DFT results

Within DFT (PBEsol), Cd1 Hg1 S2 in P-4m2, tetragonal is found to have a calculated direct gap Eg,dir of 0.188 eV.
Within GW (G₀W₀@LDA), wurtzite ZnO in P63mc is found to have a calculated direct gap Eg,dir of 2.236 eV. As measured, it has a band gap of 3.24 eV (powder, diffuse reflectance).
zinc-blende CdSe in F-43m (+1% biaxial strain in the (001) plane) was studied in HSEsol, where its calculated direct gap Eg,dir equals 1.377 eV. As measured, unstrained CdSe (zincblende, F-43m) has a band gap of 1.7 eV (300 K).
Within PBE0, cristobalite-type BPO4 in I-4 is found to have a calculated direct gap Eg,dir of 10.34 eV.
Within GW (G₀W₀@PBE), Cu1 Li2 Sb1 in F-43m, cubic (under uniaxial strain of -1% in the [111] direction) is found to have a calculated direct gap Eg,dir of 1.458 eV.
Cl1 O3 Rb1 in R3m, rhombohedral was studied in B3LYP, where its calculated direct gap Eg,dir equals 7.211 eV.
cubic boron arsenide in F-43m, cubic ((001)-plane biaxial strain: +0.75%) was studied in DFT (PBEsol), where its calculated direct gap Eg,dir equals 3.128 eV. Experimentally, unstrained BAs (zinc blende, F-43m) has a smallest direct gap of 4.12 eV (300 K, spectroscopic ellipsometry).
6H-SiC in P63mc (+0.8% uniaxial strain along [0001]) was studied in DFT (PBEsol), where its calculated direct gap Eg,dir equals 3.005 eV. As measured, unstrained SiC (3C, F-43m) has a smallest direct gap of 6.0 eV (298 K).